First-principles data

## 4H-Ag (P63/mmc)
EAM (force field) results
V/N: 17.2 Å³/atom
observed: volume 18.04 Å³/atom (diffraction)

## KO$_3$Cl phase II
DFT (PBEsol) results
V/N: 16.3 Å³/atom
observed: KO3Cl (P21/m): volume 17.05 Å³/atom (diffraction)

## monoclinic Cu$_3$AlRh$_2$O$_6$ (C2/m, No. 12)
DFT-LDA results
formation energy per atom: -1.32 eV per atom

## trigonal RuIrAgMo (P3m1, No. 156)
PET-MAD-S 1.6 (machine-learned potential) results
formation energy per atom: 0.19 eV per atom

## fcc Zr
r2SCAN meta-GGA results
V/N: 23.4 Å³/atom
observed: Zr (Im-3m): volume 23.72 Å³/atom (diffraction)

## KNO$_3$-III, at 16 GPa
DFT (PBEsol) results
V/N: 10.4 Å³/atom
observed: KNO3 (R3m) at ambient pressure: volume 15.04 Å³/atom (123 K, diffraction)

## löllingite-type RuAs$_2$, +2% biaxial strain in the (001) plane
PET-MAD-S 1.6 (machine-learned potential) results
remark: without LO-TO splitting
highest phonon wavenumber at q = 0 (without LO–TO splitting): 289 1/cm

## tetragonal HfSiC$_2$ (P$\bar{4}$m2, No. 115)
DFT (PBEsol) results
elastic stiffness constant C$_{44}$: 18.42 GPa
ν$_H$: 0.400
longitudinal acoustic velocity (polycrystalline average): 5.531 km s⁻¹
transverse acoustic velocity v$_T$ in polycrystalline form: 2.256 km s⁻¹
Debye characteristic temperature from elastic data: 323.9 K